Calculated properties

Crystal & Space group & Method & Remark & Theoretical band gap [eV] & experiment \\
\hline
BaZnGaAl$_2$ & I4mm, No. 107 & r2SCAN & - & 0.00 & - \\
Ba$_2$CaSb$_2$ & Ibam, No. 72 & r2SCAN+rVV10 & - & 0.90 & - \\
Np$_2$BrF$_6$ & C2/m, No. 12 & r2SCAN & - & 0.10 & - \\
S$_6$Sr$_2$Tl$_2$U & #12 & HSE06 & - & 2.25 & - \\
cryolite-type Na$_3$CuF$_6$ & - & HSE06 & - & 4.26 & - \\
Cd2Sn2Sb3P & C2 & GW (G0W0 from HSE06) & - & 0.36 & - \\
SrSiAs$_2$ & I-42d, No. 122 & HSE06 & - & 1.35 & - \\
americium disulfide & P2$_1$/c, No. 14 & HSE06 & - & 0.39 & - \\
C$_5$H$_9$N$_3$ & P2$_1$2$_1$2$_1$, No. 19 & HSE06 & - & 5.11 & - \\
Ni2SbTe & P-6m2 & r2SCAN & - & 0.00 & - \\
CaAl2S4 & Cccm & HSE06 & - & 4.84 & CaAl2S4 (Fddd): band gap = 4.63 eV (single crystal, 300 K, optical energy gap) \\
Na$_2$CoF$_4$ & Pbam, No. 55 & r2SCAN+U & - & 3.92 & - \\
Mg$_3$BiSb & P-1, No. 2 & HSE06 & - & 1.24 & - \\
La$_2$RuIn & Cmcm, No. 63 & r2SCAN & - & 0.00 & - \\
C$_{12}$H$_{14}$N$_2$O & P-1, No. 2 & HSE06 & - & 2.20 & - \\
CoFeCrO$_4$ & Imma, No. 74 & HSE06 & - & 2.67 & - \\
Na$_2$TlYBr$_6$ & R3, No. 146 & HSE06 & - & 4.79 & - \\
Zr$_5$Ga$_2$Bi & I4/mcm, No. 140 & r2SCAN & - & 0.00 & - \\
perovskite strontium ferrate(IV) & - & HSE06 & - & 0.00 & SrFeO3 (Pm-3m): band gap = 0.0 eV (film, ellipsometry) \\
C$_{11}$H$_9$F$_3$RuS & P-1, No. 2 & HSE06 & - & 5.21 & - \\
RbEuSiS4 & P212121 & HSE06 & - & 1.02 & - \\
Na$_2$Ni$_3$O$_5$ & P-1, No. 2 & r2SCAN+U & - & 0.72 & - \\
AgTe2 & Pnnm & HSE06 & - & 0.00 & - \\
Li$_2$Ba$_2$UO$_6$ & R-3m, No. 166 & HSE06 & - & 4.19 & - \\
C$_{14}$H$_{14}$N$_4$O$_4$ & P-1, No. 2 & HSE06 & - & 3.14 & - \\
C6H12O6 & P21 & HSE06 & - & 7.33 & - \\
Cs$_2$KAu$_3$As$_2$ & R-3m, No. 166 & HSE06 & - & 1.77 & - \\
C$_{10}$H$_{14}$CuN$_4$O$_{12}$ & P-1, No. 2 & HSE06 & - & 4.27 & - \\
LiTbSe$_2$ & R-3m, No. 166 & GW (G0W0 from r2SCAN) & 4f levels left out & 3.02 & - \\
Mg$_2$Rh$_6$C & Fm-3m, No. 225 & HSE06 & - & 0.00 & - \\
MgRuRhSb & F-43m, No. 216 & HSE06 & - & 0.00 & - \\
Y$_3$CuSe$_6$ & P2$_1$/m, No. 11 & HSE06 & - & 1.47 & - \\